zinc-blende Si0.5Ge0.5 | HSE06 | computed bandgap: 1.1 eV; vs experimental value: Si0.5Ge0.5 (alloy, amorphous): optical gap = 1.45 eV (film, hydrogenated a-Si,Ge:H, about 50 at.% Ge, glow discharge, Tauc plot)
CsLi2RbS4Sn2 (Cm, monoclinic) | PBEsol | volume: 27 Å^3/atom
CN5Ti2V4 (P3m1, trigonal), on the lattice of Ti2W4CN5 | TM | density of states N(E) averaged over approximately EF ± 0.4 eV: 0.518 states/eV per atom | spin polarization around the Fermi energy: -1.99 % | maximum local spin moment: 0.568 Bohr magnetons
AlCuNiZr (P-6m2, hexagonal) | PBEsol | formation energy per atom: -0.5 eV atom⁻¹
Ag3LiSSe3Ti (R3m, rhombohedral) | PBEsol+U | volume: 24 Å^3/atom
Pt2SiSnTi2 (P-4m2, tetragonal) | r2SCAN | transverse sound velocity vt of the polycrystalline aggregate: 2.708 km s⁻¹ | Debye temperature from elastic constants: 342.3 K
CuOSeY (P4/nmm, tetragonal), at 2.5 GPa | r2SCAN | computed bandgap: 1.9 eV; vs experimental value: CuOSeY (tetragonal, P4/nmm) at ambient pressure: optical gap = 2.58 eV (powder, direct, diffuse reflection)
MgTe (P42/mnm), at 2 GPa | r2SCAN | computed lowest direct band-gap energy E_dir: 3.217 eV; vs experimental value: MgTe (F-43m) at ambient pressure: band gap = 3.6 eV